First-principles data

- Pt₇Mg (space group Fm3̄m, cubic): HISS (remark: doubtful) N(E) within ~0.2 eV of EF 0.707 states/eV per atom
- VPd (space group P4/nmm, tetragonal): GGA-PBEsol (remark: without LO-TO splitting) highest optical phonon frequency at Γ 255 cm⁻¹
- TaRh (space group P4/mmm, tetragonal): BEEF-vdW N(E) within ~0.4 eV of EF 0.821 states/eV per atom
- wurtzite BeO, (112̄0)-plane biaxial strain: -1.5%: Tersoff (force field) average volume per atom 7 Å³/atom; vs experiment: unstrained BeO (P63mc): volume 6.90 Å³/atom (diffraction)
- Ag₂ZnSiS₄ (space group I4̄2m, tetragonal): PET-OMAD-S (machine-learned potential) c44 29.69 GPa, Hill-averaged Poisson ratio 0.352, vL (polycrystal) 4.710 km/s, polycrystalline shear wave velocity 2.249 km/s, Debye temperature from elastic constants 276.6 K
- Al₂B₄As₃PSb₂ (space group Cm, monoclinic): r²SCAN (remark: doubtful) me* 0.17 m_e
- CdLu3N (space group Pm-3m): r²SCAN lowest zone-center optical phonon frequency (negative if imaginary) 83.33 cm⁻¹
- Zr₄RuRh (space group P4/mmm, tetragonal): r²SCAN ab-plane electron-phonon resistivity at 300 K 24.04 μΩ·cm, phonon-limited resistivity along the c axis at 300 K 60.19 μΩ·cm, e-ph coupling constant 0.415, electron MFP at 300 K 5.425 nm
- PdPtAuCu₂ (space group Cm, monoclinic), 10 GPa: r²SCAN longest Pt bond length in the first coordination shell 2.749 angstrom, volume change -4.707 %
- wurtzite BP (space group P63mc), +1% biaxial strain in the (10-10) plane: GFN1-xTB (tight binding) E_strained − E_unstrained 3.015 meV/atom, average of the two in-plane principal stresses (tension taken as positive) 3.961 GPa
- PtCuZn (space group I4mm, tetragonal): r²SCAN average volume per atom 13 Å³/atom
- Ag₅Sn (space group P2/m, monoclinic): r²SCAN N(E) within ~0.4 eV of EF 0.287 states/eV per atom
- InGeGaTe₃ (space group P3m1, trigonal): WC computed band-gap energy 0.0 eV
- VMo (space group Imma), on the lattice of NbMo: MACE-MPA-0 (machine-learned potential) lowest zone-center optical phonon frequency (negative if imaginary) 143.5 cm⁻¹
- Ba2Sr2Mg4SiGe3 (space group I4mm): optB86b-vdW (remark: doubtful: it includes the strain energy of another functional's geometry) formation energy -0.6 eV atom⁻¹
- Ba₂NbSnO₆ (space group P4/mmm, tetragonal): PBEsol+DMFT highest long-lived on-site d-electron moment in the paramagnetic (PM) phase 0.339 μB, largest instantaneous d-shell moment m_inst 1.450 μB, mass enhancement m*/m 1.332